DFT results

formula; symmetry; system; functional; remark; result; expt.
Ru3CuAl2 (10-10); P-3m1; 3.6 Å film; r2SCAN+D3(BJ)-ATM; -; vacuum work function 4.5 eV; -
corundum-type V2O3; R-3c; Mn substituting for V, 25% Mn; r2SCAN meta-GGA; -; "lattice parameter a 5.036 angstrom; lattice constant c 13.79 angstrom; ⟨d⟩ from the doped site to its 6 NNs 2.124 angstrom; ΔV_atom/V_atom 0.917 %"; -
BaSrPdGa (11-20); R3m; 8.9 Å film; DFT (PBEsol); -; near-Fermi-level density of states (DOS, window half-width ≈ 0.2 eV) 0.872 states/eV per atom; -
ZnInF6 (11-20); R-3; 7.9 Å film; r2SCAN+rVV10+SOC; -; near-Fermi-level density of states (DOS, window half-width ≈ 0.2 eV) 0.722 states/eV per atom; -
Sc2TiRu3Si3; Cm; Sb substituting for Si (next to 3 Ru, 4 Sc and 2 Ti), 1 in 9; r2SCAN meta-GGA; -; "lattice parameter a 6.813 angstrom; b-axis length 11.70 angstrom; lattice constant c 3.454 angstrom; ⟨d⟩ from the doped site to its 9 NNs 2.752 angstrom; ΔV_atom/V_atom 2.687 %"; -
Pt3Ni5; Cmmm; -; DFT (PBEsol); -; "near-Fermi-level density of states (DOS, window half-width ≈ 0.4 eV) 1.510 states/eV per atom; spin polarization P close to the Fermi level -42.69 %; largest atomic spin magnetic moment 0.700 μ_B"; -
3R-CuGaO2; -; -; DFT (PBEsol); -; "lattice parameter a 2.970 angstrom; lattice constant c 17.11 angstrom"; a = 2.977, c = 17.171 Å (delafossite)
pyrite-type FeTe2; Pa-3; (001) surface, 12.4 Å film; PET-OMat-S (machine-learned potential); -; E_surf 0.6 J m⁻²; -
NiAs-type BaO; P6_3/mmc; Lu substituting for Ba (Lu_Ba), 12.5% Lu; DFT (PBEsol); doubtful; "net spin magnetic moment per cell 0.332 μ_B; largest atomic spin magnetic moment 0.014 μ_B"; -
Hf2In4Ga; P4/mbm; -; DFT-LDA; doubtful: it includes the strain energy of another functional's geometry; heat of formation -0.3 eV per atom; -
alpha-Cu2V2O7; -; -; HSE06 hybrid DFT; not the ground state; average volume per atom 13 A^3/atom; volume = 12.67 Å³/atom (diffraction)
tistarite (Ti2O3); -; Pb substituting for Ti (Pb_Ti), 1 in 16; r2SCAN meta-GGA; -; ΔE_sub 5.8 eV; -
Ba5LaO6; C2/m; neutral O-site vacancy (V_O) (site 1 of 2), 36-atom cell, from the pure elements; r2SCAN+D3(BJ)-ATM; doubtful: it includes the strain energy of another functional's geometry; E_form 6.8 eV; -
Sc3PtGa2Al3; P-62m; (10-10) surface, 11.5 Å film; HSE06 hybrid DFT; -; vacuum work function 3.8 eV; -
ordered Ga0.875Al0.125As; Cm; neutral As-site vacancy (V_As) (site 8 of 8), 48-atom cell; r2SCAN meta-GGA; doubtful: the moment doesn't fit the electron count, so bands are partly filled on this k-mesh; "net spin magnetic moment per cell 0.874 μ_B; largest atomic spin magnetic moment 0.116 μ_B"; -
Ti4SiN2; Cmcm; neutral Ti antisite on the Si site (Ti_Si), 42-atom cell, from the pure elements; BEEF-vdW; doubtful: it includes the strain energy of another functional's geometry; E_form 3.0 eV; -